DFT results

## ScCuOTe (P4/nmm)
PBEsol results
hole effective mass m_h* harmonically averaged over directions: 0.402 m0
G_H: 39.35 GPa
Young's modulus (Voigt–Reuss–Hill average): 103.2 GPa
elastic modulus C11: 181.6 GPa
elastic modulus C12: 55.69 GPa

## Nb2AuC (R-3m), +1.5% biaxial strain in the (10-10) plane, other dimensions held
HSE06 results
remark: without LO-TO splitting
highest optical phonon frequency at Γ: 658 cm^-1

## lithium magnesium germanide (LiMg3Ge8) (R-3m)
r²SCAN results
remark: without LO-TO splitting
highest optical phonon frequency at Γ: 342 cm^-1

## Ni-Pd compound NiPd5 (Cmmm)
PBEsol results
net spin moment: 0.37 μB per atom

## aluminum gallium telluride (AlGaTe2) (Cm)
HSE06+D3(BJ) results
remark: doubtful: it includes the strain energy of another functional's geometry
ΔE_mix vs. C2/m GaTe and C2/m AlTe: -9.409 meV atom⁻¹

## L10 AuCu (P4/mmm), +2% uniaxial strain along [100]
HSE06 results
remark: doubtful
E_strain: 3.095 meV atom⁻¹

## Ba4SeTe3 (Pmmm), at 4.5 GPa
r²SCAN results
a-axis lattice constant: 4.736 Å
cell length b: 6.723 Å
c: 9.508 Å
mass per unit volume: 5.546 g/cm3
mean distance to the closest neighbouring atom: 3.322 Å
shortest bond length from Ba to its first coordination sphere: 3.269 Å

## GaAl3N4 (R3m)
HSE06 results
calculated band gap E_g: 4.19 eV
measured: Al0.75Ga0.25N (alloy, wurtzite, P63mc): band gap = 5.25 eV (film, 300 K, deep-UV photoluminescence)

## magnesium niobium oxide (Mg4NbO5) (I4/m)
PBEsol results
density of electronic states g(E) within roughly 0.2 eV on either side of the Fermi level: 0.522 states/eV per atom
G_H: 89.01 GPa
Young's modulus (Voigt–Reuss–Hill average): 225.9 GPa
elastic modulus C11: 271.8 GPa
elastic modulus C12: 97.11 GPa
elastic modulus C13: 94.74 GPa

## magnesium cadmium zinc telluride (MgCd2ZnTe4) (R3m)
r²SCAN results
average electron effective mass: 0.13 m0

## MgZnPtO4 (Imma)
PBEsol results
ΔE_f: -1.51 eV per atom

## TaMo2 (Cmmm)
HISS results
density of electronic states g(E) within roughly 0.2 eV on either side of the Fermi level: 0.397 states/eV per atom

## TiMo2AlC2 (P63/mmc)
vdW-DF3-opt1 results
ΔE_f: -0.56 eV per atom

## Ga3Al3P2Sb4 (P3m1), on the lattice of Ga3Al3P2As4
r²SCAN results
density of electronic states g(E) within roughly 0.4 eV on either side of the Fermi level: 0.040 states/eV per atom

## scandium zirconium nitride (Sc2ZrN) (Immm)
SG4 results
density of electronic states g(E) within roughly 0.2 eV on either side of the Fermi level: 0.881 states/eV per atom
average v_F: 2.770 10⁵ m/s

## AgCuCo2O4 (P-6m2), on the lattice of AgCuFe2O4
r²SCAN results
remark: doubtful: it relaxed to a cell whose proportions differ from the given one's by over 8%
lowest zone-center optical phonon frequency (negative if imaginary): 59.66 cm^-1